Calculated properties

We ran PBE on IrRh in Pmmm and found that its DOS within ~0.2 eV of E_F is 1.167 states/eV per atom.

We ran MS2 on SbTaSe4 in P-6m2 and found that its DOS within ~0.2 eV of E_F is 0.620 states/eV per atom.

When titanium niobium oxide (TiNbO4) in P-4m2 (P = 2.5 GPa) is calculated with PBE, the DOS within ~0.2 eV of E_F is 0.672 states/eV per atom, the spin polarisation in the vicinity of the Fermi level is 89.36 % and the highest spin magnetic moment among all atomic sites is 0.481 μB.

When intermetallic SnAl2 in Pnnm is calculated with PBEsol, the DOS within ~0.2 eV of E_F is 0.479 states/eV per atom.

When CuAlCr2Te6 in R3 is calculated with LDA, the DOS within ~0.2 eV of E_F is 0.511 states/eV per atom, the spin polarisation in the vicinity of the Fermi level is 28.18 % and the highest spin magnetic moment among all atomic sites is 3.155 μB.

When intermetallic LiTaRu2 in Fm-3m is calculated with r2SCAN, the DOS within ~0.2 eV of E_F is 0.769 states/eV per atom, the average Fermi velocity is 4.253 10⁵ m/s, the Voigt–Reuss–Hill shear modulus is 69.46 GPa, the E_Hill is 186.8 GPa, the C11 is 305.7 GPa and the C12 is 147.9 GPa.

We ran LDA on PdPtSi in P-62m and found that its DOS within ~0.2 eV of E_F is 0.175 states/eV per atom.

We ran LDA on a sheet of Sn2ZrTe4Se2 and found that its DOS within ~0.2 eV of E_F is 0.277 states/eV per atom.

We ran PBEsol on ScBi2RuO6 in R3 and found that its DOS within ~0.2 eV of E_F is 0.481 states/eV per atom, its spin polarisation in the vicinity of the Fermi level is -95.68 % and its highest spin magnetic moment among all atomic sites is 0.746 μB.

We ran PBE on intermetallic BaMn2Bi2 in I4/mmm (remark: not the ground state) and found that its DOS within ~0.2 eV of E_F is 0.927 states/eV per atom, its spin polarisation in the vicinity of the Fermi level is -45.23 % and its highest spin magnetic moment among all atomic sites is 3.555 μB. Experiment gives BaMn2Bi2 (I4/mmm) an ordered moment of 3.83 μB (for Mn, at 4 K, by neutron diffraction, on a single crystal).

We ran LDA on HfPt2NiSi4 in Pm and found that its DOS within ~0.2 eV of E_F is 0.426 states/eV per atom.

We ran LDA on FePt2Co in P4/mmm and found that its DOS within ~0.2 eV of E_F is 0.834 states/eV per atom, its average Fermi velocity is 3.704 10⁵ m/s, its spin polarisation in the vicinity of the Fermi level is -41.13 % and its highest spin magnetic moment among all atomic sites is 2.977 μB.

We ran r2SCAN+SOC on NbW2SiGe5 in Cm and found that its DOS within ~0.2 eV of E_F is 0.291 states/eV per atom.

We ran PBEsol on chromium tantalum carbide (Cr3Ta3C4) in P-3m1 (P = 5 GPa) and found that its DOS within ~0.2 eV of E_F is 0.760 states/eV per atom, its spin polarisation in the vicinity of the Fermi level is 4.26 % and its highest spin magnetic moment among all atomic sites is 0.778 μB.

When C49-TiSi2 is calculated with PBEsol, the DOS within ~0.2 eV of E_F is 0.273 states/eV per atom.

When zinc germanide (Zn5Ge) in R32 (+2.25% isotropic strain within the (0001) plane) is calculated with PBE+D3(BJ), the DOS within ~0.2 eV of E_F is 0.305 states/eV per atom.